Q: What does an estimate of Ce³⁺'s light (r2SCAN+U ΔSCF and a learned potential's force constants) give for La2OCl4 [P21/m, No. 11]?
A: The estimated Stokes shift of the Ce³⁺ emission is 0.43 eV and the predicted full width at half maximum of each of the two Ce³⁺ emission sub-bands at 300 K is 261 meV.

Q: What does DFT (r2SCAN) give for Au2Al3O6 [P-62m, No. 189]?
A: The K_0 is 136 GPa.

Task: estimate the r2SCAN+rVV10 result for the (010) surface plane of Ba3AgS2 [Cmcm, No. 63].
Answer: surface energy γ 0.38 J/m^2

Task: estimate the r2SCAN+rVV10 result for Sn2(BF4)F3 [P3m1, No. 156] (NM calculation).
Answer: atomic volume 16.8 Å³ per atom
Measurements on Sn2(BF4)F3 (P21/c) find a volume of 16.80 Å³/atom (diffraction).

Task: estimate the DFT (r2SCAN) result for the (100) surface of Ti4N5H [I4].
Answer: surface energy γ 1.52 J/m^2

Q: What does r2SCAN+rVV10 give for BaGa2Te4 [P422, No. 89]?
A: The shear modulus is 16 GPa and the E is 39 GPa.

Task: estimate the DFT (r2SCAN) result for Ho14Si3As13 [P-3m1].
Answer: K_0 85 GPa

Q: What does optB88-vdW give for Cu2ReCl6 [R-3, No. 148]?
A: The calculated density is 4.46 g/cm3 and the E_hull (compound itself excluded from the hull) is 46 meV per atom.

Q: What does r2SCAN+rVV10 give for the (001) surface plane of GeSi2O6 [C2, No. 5] (against: CdTe)?
A: The VBM depth below vacuum (semi-local functional) is 8.87 eV and the electron affinity χ from a semilocal functional is 3.36 eV.

Q: What does DFT (r2SCAN) give for SrSiO3 [P-1]?
A: The K_0 is 74 GPa.
Measurements on SrSiO3 (Pm-3m) find a bulk modulus of 211 GPa (diamond-anvil cell P-V data).

Task: estimate the DFT (r2SCAN) result for Pd2Cu3Hg2 [Cmcm, No. 63].
Answer: formation enthalpy -0.09 eV atom⁻¹

Q: What does DFT (r2SCAN) give for RaRhAl4 [Cmcm, No. 63]?
A: The calculated density is 5.39 g/cm3, the E_hull (compound itself excluded from the hull) is 257 meV per atom, the cohesive energy is 3.84 eV atom⁻¹ and the density of states at the Fermi energy is 0.50 per eV per atom.

Task: estimate the DFT (r2SCAN) result for Cu2Au7 [P-31m, No. 162].
Answer: shear modulus 24 GPa and E 70 GPa

Q: What does hybrid DFT (HSE06) give for β-SnWO4?
A: The calculated E_g is 4.98 eV.
Experimentally, it has an optical gap of 2.91 eV (β, powder, microcubes).

Q: What does DFT (r2SCAN) give for Y3Ni4 [Cmcm, No. 63]?
A: The atomic volume is 18.1 Å³ per atom.

Task: estimate the HSE06+D3 result for Mg3Sc2Al8Te8S10 [P2/m].
Answer: magnetization M 0.00 μB/atom